1. NaCl-type TbAs: r2SCAN volume 24.8 Å³/atom; vs experiment: volume = 24.73 Å³/atom (diffraction)
2. cubic C3 O9 Rb2 Sr2 (space group I2_13): r2SCAN volume 14.9 Å³/atom
3. orthorhombic Cu1 Li2 O2 (space group Immm): r2SCAN volume 9.7 Å³/atom; vs experiment: volume = 9.85 Å³/atom (diffraction)
4. tetragonal Cu1 O1 (space group P4_2/mmc): r2SCAN volume 10.8 Å³/atom; vs experiment: Cu1 O1 (C2/c): volume = 9.85 Å³/atom (diffraction)
5. monoclinic Mg3 Mo1 N4 (space group C2/m): r2SCAN volume 12.2 Å³/atom
6. monoclinic B2 Cu2 S1 Se3 (space group C2): r2SCAN volume 16.1 Å³/atom
7. monoclinic Ho3 O3 Sb1 (space group C2/m): r2SCAN volume 18.1 Å³/atom; vs experiment: volume = 18.28 Å³/atom (293 K, diffraction)
8. orthorhombic O7 Ru1 Sm3 (space group Amm2): r2SCAN volume 13.5 Å³/atom; vs experiment: O7 Ru1 Sm3 (Cmcm): volume = 13.29 Å³/atom (220 K, diffraction)
9. monoclinic Mg1 O8 V3 (space group C2/c): r²SCAN+U volume 12.4 Å³/atom
10. AgCuF4 (space group P21/c): r2SCAN volume 13.0 Å³/atom
11. monoclinic Ba2 O6 W1 Y1 (space group C2/m): r²SCAN+U volume 14.9 Å³/atom
12. orthorhombic Co2 N1 (space group Pnnm): r2SCAN volume 9.2 Å³/atom; vs experiment: volume = 9.52 Å³/atom (diffraction)
13. trigonal Al2 C2 Sr1 (space group P-3m1): r2SCAN volume 14.1 Å³/atom
14. tetragonal Sn1 Sr4 Te5 (space group I4/mmm): r²SCAN+rVV10 volume 36.1 Å³/atom
15. tetragonal Ba2 Lu2 O5 (space group P4/mmm): r2SCAN volume 17.2 Å³/atom
16. orthorhombic Be1 Cd1 S2 (space group Pna2_1): r2SCAN volume 19.1 Å³/atom